Simulation summary

Formula; Space group; Case; Method; Remark; Result; measured
ordered Ta0.75Nb0.25; Cmcm; -; PET-OMAD-S (machine-learned potential); -; B0 168 GPa; -
Hf2GeS4Se2; Cm; -; SevenNet-0+D3(BJ) (machine-learned potential); without LO-TO splitting; highest Γ-point phonon frequency 311 1/cm; -
zinc-blende CdS; F-43m; -; MGGAC; -; calculated band gap Eg 2.11 eV; band gap 2.5 eV (cubic, direct)
MgZrIrAl; F-43m; -; DFT (LDA); -; harmonic average of the effective mass of holes over crystal directions 0.614 m_e; -
Hf4N; Pm-3m; uniaxial [001] strain of -2.25%, laterally clamped; HSE03; without LO-TO splitting; highest Γ-point phonon frequency 534 1/cm; -
Cd2Zn3S2Se3; R3m; -; PET-OMAD-S (machine-learned potential); -; B0 61 GPa; -
CaMgIn2I6; Pm; -; mBJ; -; calculated direct gap Eg,dir 3.182 eV; -
Cd6Se2Te3S; C2; -; rev-vdW-DF2; -; calculated band gap Eg 0.00 eV; -
Ga2Sb; P63/mmc; +2.4% uniaxial strain along [0001]; DFT (PBEsol); without LO-TO splitting; highest Γ-point phonon frequency 148 1/cm; -
RuCoGa2; P4/mmm; -; DFT (PBEsol); -; elastic-constant Debye temperature TD 466.8 K; -
CuGaSTe; P-3m1; -; HSE06+D3(BJ); -; average DOS within approximately ±0.2 eV of the Fermi level 0.544 states/eV per atom; -
Sr3Cu2Mg2P4; P-3m1; -; r²SCAN+SOC; -; calculated direct gap Eg,dir 1.303 eV; -
NaLaYAg; P4mm; -; PET-OMat-S (machine-learned potential); -; B0 20 GPa; -
K2Li4BiSb; Pmm2; -; M06-SX; -; calculated direct gap Eg,dir 1.028 eV; -
KTe; Pbam; -; LDA (VWN); -; calculated band gap Eg 0.59 eV; -
CaGaAlS4; P4/nbm; -; hybrid DFT (HSE06); -; volume per atom 22.2 Å^3/atom; -
2H-Au; -; -1% strain applied along the [11-20] axis; HSE12s; -; volume per atom 17.7 Å^3/atom; unstrained Au (P63/mmc): volume 17.77 Å³/atom (diffraction)
Mo2NiSi2; P4/mbm; -; PET-OMat-S (machine-learned potential); -; B0 214 GPa; -
MgCaTe2; P4/mmm; -; hybrid DFT (HSE06); -; calculated direct gap Eg,dir 1.366 eV; -
AlB4As5; R3m; -; TM; -; ΔHf 0.04 eV/atom; -
TiIrCu2; P4/nmm; -; DFT (LDA); -; average DOS within approximately ±0.2 eV of the Fermi level 0.622 states/eV per atom; -
Sr2CdTeO6; Fm-3m; -; DFT (PBEsol); -; ΔHf -1.99 eV/atom; -
HfPd2Si; P63/mmc; -; DFT (PBEsol); -; "stiffness matrix element C33 302.4 GPa; stiffness matrix element C44 68.05 GPa; ν (Hill average) 0.336; longitudinal sound speed in the polycrystalline material 5.061 km s⁻¹; shear sound speed (polycrystalline) 2.515 km s⁻¹; elastic-constant Debye temperature TD 333.6 K"; -
cubic InP; F-43m; -2.25% (110) biaxial strain; DFT (r2SCAN); -; calculated band gap Eg 1.07 eV; unstrained InP (F-43m): band gap 1.41 eV